First-principles data

PET-OMat-S (machine-learned potential) predicts that intermetallic MgTiPt<sub>6</sub> (No. 123) has an elastic stiffness coefficient c<sub>44</sub> of 116.0 GPa, a polycrystalline Poisson's ratio ν (Hill average) of 0.305, a v<sub>L</sub> (polycrystal) of 4.432 km s⁻¹, a transverse sound velocity v<sub>t</sub> of the polycrystalline aggregate of 2.349 km s⁻¹ and an elastic Debye temperature θ<sub>D</sub> of 314.3 K.
DFT-PBEsol predicts that BaB2HfO6 (R-3) has an elastic stiffness coefficient c<sub>13</sub> of 70.41 GPa, an elastic stiffness coefficient c<sub>33</sub> of 88.45 GPa, an elastic stiffness coefficient c<sub>44</sub> of 23.97 GPa, a polycrystalline Poisson's ratio ν (Hill average) of 0.317, a v<sub>L</sub> (polycrystal) of 5.256 km s⁻¹ and a transverse sound velocity v<sub>t</sub> of the polycrystalline aggregate of 2.721 km s⁻¹.
SOGGA predicts that MAX-phase Ta<sub>2</sub>GaC has a DOS within ~0.2 eV of E<sub>F</sub> of 0.368 states/eV per atom.
DFT-PBEsol gives Li3AgY4Se8 (P-3m1) an average electron effective mass of 0.42 mₑ.
rVV10 gives Si<sub>2</sub>H<sub>6</sub>Cl<sub>5</sub>SeTa (No. 36) an E<sub>f</sub> of -0.68 eV per atom.
r2SCAN+SOC predicts that Pd2NiGa (P4/mmm) has a DOS within ~0.2 eV of E<sub>F</sub> of 0.633 states/eV per atom, a largest on-site spin moment of 0.629 μB and a largest absolute orbital contribution to an atom's magnetic moment of 0.049 μB.
DFT-r2SCAN predicts that Fe<sub>2</sub>CoNiGe<sub>8</sub> (iron cobalt nickel germanide) (No. 71) ((010) plane strained biaxially by +1.6%) has a DOS within ~0.4 eV of E<sub>F</sub> of 0.279 states/eV per atom, a spin polarization P close to the Fermi level of 30.47 % and a largest on-site spin moment of 1.075 μB.
DFT-HSE06 gives molybdenum disulphide (No. 187) (at p = 2 GPa) an energy at which optical absorption first reaches 10 per micrometre of 2.316 eV, a reflectance (589 nm) of 38.42 %, an optical constant n at 589 nm of 4.259, an extinction coefficient k at 589 nm of 0.088, an optical constant n at 193 nm of 2.193 and an extinction coefficient k at 193 nm of 2.781. Experimentally, MoS2 (molybdenite, P63/mmc) at ambient pressure has a refractive index of 4.7 (at 589.3 nm).
EAM (force field) gives intermetallic Fe<sub>5</sub>Ni<sub>6</sub>Al (No. 71) (ε_[001] = -0.75%, uniaxial) a V/N of 11.6 Å³/atom.
SevenNet-l3i5 (machine-learned potential) predicts that intermetallic Zr<sub>5</sub>W<sub>3</sub> (No. 123) (remark: doubtful: it relaxed to a cell whose proportions differ from the given one's by over 8%) has an E<sub>f</sub> of 0.10 eV per atom.
DFT (LDA) predicts that In<sub>3</sub>Ga<sub>4</sub>P<sub>4</sub>As<sub>3</sub> (No. 160) (remark: doubtful: the gap is so narrow that the bands may be crossed or inverted) has a calculated direct gap E<sub>g</sub>,dir of 0.046 eV.
rev-vdW-DF2 predicts that CdClI (No. 11) (uniaxial ε_[001] = +3.6%, ε<sub>⊥</sub> = 0) has an average electron effective mass of 0.29 mₑ.
MACE-MPA-0 (machine-learned potential) gives intermetallic MnCo<sub>2</sub>PtNi<sub>4</sub> (No. 123) a frequency of the lowest Γ-point optical mode (negative values denote imaginary frequencies) of 116.2 cm⁻¹.
DFT-PBEsol predicts that uranium digermanide (No. 65) has a magnetic moment per atom of 0.53 μ_B/atom. In the lab, it shows a saturation moment per atom of 0.467 μB (low temperature).
DFT-r2SCAN predicts that Be<sub>2</sub>Zn<sub>5</sub>S<sub>7</sub> (beryllium zinc sulfide) (No. 160) has a V/N of 18.1 Å³/atom.
DFT-r2SCAN gives SrAg<sub>2</sub>Te<sub>2</sub> (strontium silver telluride) (No. 139) a V/N of 27.9 Å³/atom.
DFT-r2SCAN predicts that dicobalt boride (No. 194) has a V/N of 9.0 Å³/atom. In the lab, Co2B (I4/mcm) shows a volume of 8.85 Å³/atom (diffraction).
TM predicts that Sr<sub>3</sub>Ga<sub>3</sub>Ge<sub>2</sub>TaO<sub>14</sub> (No. 150) ((0001) biaxial strain, ε<sub>∥</sub> = +3%, ε<sub>⊥</sub> = 0) has an average electron effective mass of 0.39 mₑ.
DFT-PBEsol predicts that CaGaAlSe<sub>2</sub>TeS (No. 1) has an average electron effective mass of 0.48 mₑ.
r2SCAN+rVV10 gives Zr<sub>2</sub>WTiTe<sub>8</sub> (zirconium tungsten titanium telluride) (No. 12) ((100) plane strained biaxially by -1.5%) a maximum distance from Zr to its first-shell neighbors of 2.881 Å and an out-of-plane strain normal to (100) of 1.125 %.
TPSS gives intermetallic HfRhIn<sub>5</sub> (No. 123) (at p = 2 GPa) a reflectance (589 nm) of 54.41 %, an optical constant n at 589 nm of 3.240, an extinction coefficient k at 589 nm of 3.232, an optical constant n at 193 nm of 0.823 and an extinction coefficient k at 193 nm of 2.468.
DFT (LDA) predicts that intermetallic Ti<sub>4</sub>Fe (No. 87) has a DOS within ~0.2 eV of E<sub>F</sub> of 1.355 states/eV per atom.
DFT-r2SCAN predicts that PbAl<sub>2</sub>SnO<sub>6</sub> (lead aluminum tin oxide) (No. 123) has a ρ<sub>calc</sub> of 7.631 g/cm3, a ⟨d<sub>NN</sub>⟩ of 1.994 Å, a unit cell dimension a of 3.747 Å, a cell length c of 7.374 Å and a mean distance between the lead site and the 12 closest atoms of 2.739 Å.
DFT (LDA) predicts that intermetallic Y<sub>2</sub>ReRu<sub>2</sub> (No. 71) has a DOS within ~0.2 eV of E<sub>F</sub> of 0.665 states/eV per atom.